PBEsol run on GeSi3 (space group I-42d, tetragonal), uniaxially strained by +1.5% along [100] finished: lowest optical phonon at the zone centre (negative if imaginary) = 107.9 cm⁻¹
PBEsol run on BaNiO3 (space group P6_3mc, hexagonal) finished: volume = 13.0 Å³ per atom [lab value: volume = 13.20 Å³/atom (diffraction)]
PET-OMAD-S (machine-learned potential) run on V5Si (space group Cmmm, orthorhombic), external pressure of 3 GPa (remark: without LO-TO splitting) finished: highest zone-center phonon frequency = 403 cm⁻¹
GAM run on Y2PtTe (space group R-3m, rhombohedral) finished: resistivity times mean free path, ρλ (in the basal plane) = 30.77 10⁻¹⁶ Ω m², resistivity times mean free path, ρλ (along c) = 19.21 10⁻¹⁶ Ω m²